## CsCl-type PdLi (space group Pm-3m)
DFT-r2SCAN results
ρ: 7.267 g/cm³
mean NN distance: 2.562 Å
a: 2.959 Å
mean distance d$_{avg}$ of the 8 nearest atoms from the Li site: 2.562 Å
expt.: a = 2.986 Å (diffraction)

## Sr2CuO3 (space group Immm), +1% uniaxial strain along [001]
DFT-HSE06 results
electronic density of states near the Fermi level (within about 0.2 eV): 0.089 states/eV per atom
strain energy: 0.709 meV/atom
uniaxial stress (+ tensile, − compressive): 1.562 GPa

## Bi1 O3 Sc1 (space group Cc, no. 9), +3% biaxial (001) strain at constant perpendicular cell length
PBE0 results
calculated smallest direct gap: 5.142 eV
strain energy: 14.63 meV/atom
average in-plane stress (tensile positive): 5.313 GPa

## Cu1 Mg2 Sn1 (space group F-43m, no. 216), at the lattice parameters of Li$_{2}$CuSn
DFT-PBEsol results
mean NN distance: 2.691 Å
mean distance d$_{avg}$ of the 8 nearest atoms from the Mg site: 2.691 Å

## Al1 Cd1 Ga1 S1 Se3 (space group P1, no. 1)
DFT-HSE06 results
lowest zone-center optical phonon frequency (negative if imaginary): 66.66 cm-1

## Al1 Bi1 Te3 (space group P2$_{1}$/m, no. 11)
PBE0-1/3 results
remark: doubtful: the k-mesh, or the interpolation on it, may be too coarse
calculated energy band gap: 1.4 eV

## Ca1 Mg2 Se6 Sr3 (space group C2, no. 5)
DFT-r2SCAN results
ρ: 4.278 g/cm³
mean NN distance: 2.873 Å
a: 7.375 Å
unit-cell parameter b: 12.62 Å
unit-cell parameter c: 7.368 Å
conventional unit cell angle β: 110.8 degrees

## Na2InGaSe4 (space group I-4)
DFT-PBEsol results
v$_{L}$ (polycrystal): 3.008 km s⁻¹
transverse acoustic velocity v$_{T}$ in polycrystalline form: 1.386 km s⁻¹
Debye temperature from elastic constants: 153.1 K

## C6 Hf2 Nb1 Ta3 (space group P-3m1, no. 164)
DFT-PBEsol results
electronic density of states near the Fermi level (within about 0.4 eV): 0.288 states/eV per atom
polycrystalline shear modulus in the Voigt-Reuss-Hill approximation: 218.4 GPa
E$_{Hill}$: 530.0 GPa
elastic modulus C$_{11}$: 584.4 GPa
elastic modulus C$_{12}$: 153.6 GPa
elastic modulus C$_{13}$: 185.7 GPa

## half-Heusler ZrRuTe
DFT-HSE06 results
mean atomic volume: 20 Å^3/atom

## ScInN2 (space group R3m), +0.75% uniaxial strain along [0001]
DFT-HSE06 results
calculated energy band gap: 2.2 eV

## Be3 Cd2 S3 Se2 (space group Imm2, no. 44)
DFT-r2SCAN results
calculated energy band gap: 2.3 eV

## Ge1 Ru1 Ti1 (space group P-6m2, no. 187)
DFT-PBEsol results
lowest zone-center optical phonon frequency (negative if imaginary): 29.46 cm-1

## Cd3 Hg2 Se1 Te4 (space group R3m, no. 160), biaxial ε$_{∥}$ = -1.6%, (10-10) plane
DFT-PBEsol results
mean atomic volume: 33 Å^3/atom

## Ga1 Pt6 Zn1 (space group Cmmm, no. 65)
DFT (LDA) results
electronic density of states near the Fermi level (within about 0.4 eV): 0.907 states/eV per atom

## Cu3 Hg1 Pd2 (space group P4/mmm, no. 123)
WC results
mean atomic volume: 14 Å^3/atom